First-principles data

## Nb2AlC MAX phase (P63/mmc, no. 194)
DFT (PBE) results
density of electronic states g(E) within roughly 0.2 eV on either side of the Fermi level: 0.406 states/eV per atom

## CoCu2 (I4/mmm, no. 139)
DFT (PBEsol) results
density of electronic states g(E) within roughly 0.2 eV on either side of the Fermi level: 0.824 states/eV per atom
⟨v_F⟩: 3.544 10⁵ m/s
spin polarisation near the Fermi level: -61.65 %
max. atomic spin moment m_s: 1.575 Bohr magnetons

## PbGeCTe (R3m, no. 160), 2D sheet, 3 layers
DFT-LDA results
density of electronic states g(E) within roughly 0.2 eV on either side of the Fermi level: 0.239 states/eV per atom

## (111)-oriented fluorite-type nickel disilicide surface, 6.2 Å film
LDA (VWN) results
density of electronic states g(E) within roughly 0.2 eV on either side of the Fermi level: 0.439 states/eV per atom

## (010)-oriented Li3Mg2 surface (C2/m, no. 12), 9.6 Å film
PBEsol+D3(BJ) results
density of electronic states g(E) within roughly 0.2 eV on either side of the Fermi level: 0.488 states/eV per atom

## tetragonal Fe2B (I4/mcm)
BLYP results
density of electronic states g(E) within roughly 0.2 eV on either side of the Fermi level: 0.816 states/eV per atom
spin polarisation near the Fermi level: -16.31 %
max. atomic spin moment m_s: 1.733 Bohr magnetons
experiment: ordered moment 1.9 μB (tetragonal CuAl2-type, for Fe)

## PdHg, slab cut parallel to the (110) plane, about 11 Å thick, with In for the outermost Hg
r2SCAN meta-GGA results
remark: doubtful
density of electronic states g(E) within roughly 0.2 eV on either side of the Fermi level: 0.342 states/eV per atom

## (110)-oriented Mn2Fe2Co surface (C2/m, no. 12), 11.1 Å film
optB86b-vdW results
density of electronic states g(E) within roughly 0.2 eV on either side of the Fermi level: 1.478 states/eV per atom
spin polarisation near the Fermi level: 13.27 %
max. atomic spin moment m_s: 2.492 Bohr magnetons

## (100)-oriented cobalt monoboride surface (Pnma, no. 62), 10.2 Å film
DFT (PBEsol) results
remark: doubtful
density of electronic states g(E) within roughly 0.2 eV on either side of the Fermi level: 0.545 states/eV per atom

## VNi3Te8 (C2/m), sheet, 1 layer
rVV10 results
density of electronic states g(E) within roughly 0.2 eV on either side of the Fermi level: 0.621 states/eV per atom
spin polarisation near the Fermi level: 26.44 %
max. atomic spin moment m_s: 1.441 Bohr magnetons

## anti-NiAs-type niobium nitride
revPBE results
density of electronic states g(E) within roughly 0.2 eV on either side of the Fermi level: 0.202 states/eV per atom
⟨v_F⟩: 4.583 10⁵ m/s

## (0001)-oriented α-magnesium surface, 10.3 Å film
DFT-LDA results
remark: doubtful: the k-mesh, or the interpolation on it, may be too coarse
density of electronic states g(E) within roughly 0.2 eV on either side of the Fermi level: 0.454 states/eV per atom

## (010)-oriented VPtNi surface (Imm2, no. 44), 9.1 Å film
DFT (PBE) results
density of electronic states g(E) within roughly 0.2 eV on either side of the Fermi level: 1.345 states/eV per atom

## AuCu (Pmmn, no. 59)
DFT-LDA results
density of electronic states g(E) within roughly 0.2 eV on either side of the Fermi level: 0.272 states/eV per atom
⟨v_F⟩: 10.45 10⁵ m/s

## (110)-oriented Pd2LiBi surface (Fm-3m, no. 225), 6.8 Å film
DFT (PBEsol) results
density of electronic states g(E) within roughly 0.2 eV on either side of the Fermi level: 0.446 states/eV per atom

## HfCoNiSi2 (C2/m), (010) surface, 7.4 Å film
DFT (PBEsol) results
density of electronic states g(E) within roughly 0.2 eV on either side of the Fermi level: 0.998 states/eV per atom

## (010)-oriented W3Mo surface (Immm, no. 71), 6.7 Å film
DFT (PBEsol) results
density of electronic states g(E) within roughly 0.2 eV on either side of the Fermi level: 0.803 states/eV per atom

## FeNiF4 (Cmmm)
DFT (PBEsol) results
density of electronic states g(E) within roughly 0.2 eV on either side of the Fermi level: 0.627 states/eV per atom
spin polarisation near the Fermi level: -100 %
max. atomic spin moment m_s: 3.703 Bohr magnetons
G_H: 32.93 GPa
modulus of elasticity (Hill average): 90.16 GPa

## In2GaSb3 (P3m1, no. 156)
AM05 results
remark: doubtful
density of electronic states g(E) within roughly 0.2 eV on either side of the Fermi level: 0.022 states/eV per atom

## Sb3GaSe4Te2 (Cm, no. 8), 2D sheet, 2 layers
rev-vdW-DF2 results
density of electronic states g(E) within roughly 0.2 eV on either side of the Fermi level: 0.082 states/eV per atom

## GeSiC (P3m1, no. 156)
DFT (PBE) results
density of electronic states g(E) within roughly 0.2 eV on either side of the Fermi level: 0.208 states/eV per atom

## (110)-oriented B1 hafnium carbide surface, 4.9 Å film
WC results
density of electronic states g(E) within roughly 0.2 eV on either side of the Fermi level: 0.503 states/eV per atom

## copper(II) selenide (P4/nmm, no. 129), 2D sheet, 3 layers
PBE+D3 results
density of electronic states g(E) within roughly 0.2 eV on either side of the Fermi level: 0.694 states/eV per atom

## (111)-oriented Pt3Hg surface (Pm-3m, no. 221), 4.6 Å film
optB88-vdW results
density of electronic states g(E) within roughly 0.2 eV on either side of the Fermi level: 1.345 states/eV per atom

## Si3CGe2 (I-4m2, no. 119)
DFT (PBE) results
remark: doubtful
density of electronic states g(E) within roughly 0.2 eV on either side of the Fermi level: 0.027 states/eV per atom

## TaNbCN (R-3m, no. 166)
r2SCAN meta-GGA results
density of electronic states g(E) within roughly 0.2 eV on either side of the Fermi level: 0.261 states/eV per atom

## (001)-oriented rock salt thorium monoantimonide surface, 15.7 Å film
r2SCAN meta-GGA results
density of electronic states g(E) within roughly 0.2 eV on either side of the Fermi level: 0.614 states/eV per atom

## InGaBi2 (P-4m2)
vdW-DF-cx results
remark: doubtful
density of electronic states g(E) within roughly 0.2 eV on either side of the Fermi level: 0.246 states/eV per atom

## 1T-titanium diselenide, 2D sheet, 1 layer
optB86b-vdW results
density of electronic states g(E) within roughly 0.2 eV on either side of the Fermi level: 0.306 states/eV per atom

## (11-20)-oriented cobalt aluminide surface (R-3m, no. 166), 5.4 Å film
DFT (PBEsol) results
density of electronic states g(E) within roughly 0.2 eV on either side of the Fermi level: 0.996 states/eV per atom
spin polarisation near the Fermi level: -48.69 %
max. atomic spin moment m_s: 1.028 Bohr magnetons

## (001)-oriented rock salt scandium monoselenide surface (Fm-3m, no. 225), 21.6 Å film
PW91 results
density of electronic states g(E) within roughly 0.2 eV on either side of the Fermi level: 0.577 states/eV per atom

## Hf2TiC3 (Immm), (010) surface, 9.0 Å film
WC results
density of electronic states g(E) within roughly 0.2 eV on either side of the Fermi level: 0.163 states/eV per atom